DFT results

BiV0.5As0.5O4 in I41/a, random alloy; r²SCAN; cell volume per atom: 12.7 Å^3/atom
Zr2TaC2 in C2/c; r²SCAN; cell volume per atom: 14.8 Å^3/atom
Sr₂B₂O₅ in P2₁/c; r²SCAN; cell volume per atom: 13.7 Å^3/atom; vs experiment: volume 13.56 Å³/atom (diffraction)
Cu2Hg0.5Fe0.5GeS4 in I-42m, random alloy; r²SCAN; cell volume per atom: 19.1 Å^3/atom
Cr0.75Mn0.25As in P63/mmc, random alloy; r²SCAN; cell volume per atom: 17.2 Å^3/atom
Ca₀.₃₅Ba₀.₆₅MoO₄ in I4₁/a, random alloy; r²SCAN; cell volume per atom: 15.4 Å^3/atom
Y₁.₂₅Hf₃.₇₅Ge₄ in Pnma, random alloy; r²SCAN (remark: The cell didn't keep the structure that is given, since it was strained by 7%, so its values are those of a distorted form); cell volume per atom: 19.8 Å^3/atom
GdYWO₆ in P2₁2₁2₁, random alloy; r²SCAN; cell volume per atom: 13.2 Å^3/atom
Ba₃BiRu₂O₉ (barium bismuth ruthenium oxide) in C2/c; r²SCAN; cell volume per atom: 15.1 Å^3/atom; vs experiment: volume 15.02 Å³/atom (293 K, diffraction)
Ca-Y-Ni compound CaYNi₂ in R3m; r²SCAN+rVV10; cell volume per atom: 23.6 Å^3/atom
La₀.₇₅Y₀.₂₅CoO₃ in Pnma, random alloy; r²SCAN+U; cell volume per atom: 11.7 Å^3/atom
In₂TeO₆ in P321; r²SCAN; cell volume per atom: 12.4 Å^3/atom
Ta0.5Nb1.5Se3 in P21/m, random alloy; r²SCAN; cell volume per atom: 20.7 Å^3/atom
AgC4NH3I in P-1; r²SCAN+rVV10; cell volume per atom: 14.1 Å^3/atom
Zn₀.₅Cd₀.₅GeAs₂ in I4̄2d, random alloy; r²SCAN+rVV10; cell volume per atom: 23.6 Å^3/atom
Sr₂GdO₄ (strontium gadolinium oxide) in Pbam; r²SCAN; cell volume per atom: 16.1 Å^3/atom
Sr-Ir-Pt-Sn compound SrIrPtSn₂ in P4/nmm; r²SCAN; cell volume per atom: 22.9 Å^3/atom
alpha-Cr₂SrO₄; r²SCAN+U; cell volume per atom: 12.6 Å^3/atom; vs experiment: volume 12.51 Å³/atom (diffraction)
Fe0.5Zr0.5Pt3 in Pm-3m, random alloy; r²SCAN; cell volume per atom: 15.5 Å^3/atom
Cu₂O₃ (copper oxide) in R3̄c; r²SCAN; cell volume per atom: 9.4 Å^3/atom
LuFe₀.₇₅V₀.₂₅O₃ in Pnma, random alloy; r²SCAN+U; cell volume per atom: 11.0 Å^3/atom
Au₀.₅Cu₁.₅O in Pn3̄m, random alloy; r²SCAN; cell volume per atom: 13.9 Å^3/atom
Sc₆AsS₅ in C2/m; r²SCAN; cell volume per atom: 18.1 Å^3/atom
Mn₃O₅ (manganese oxide) in P1̄; r²SCAN; cell volume per atom: 10.1 Å^3/atom